* GaP: DFT (PBEsol) mean atomic volume 20 Å3/atom; vs expt.: volume = 20.24 Å³/atom (diffraction)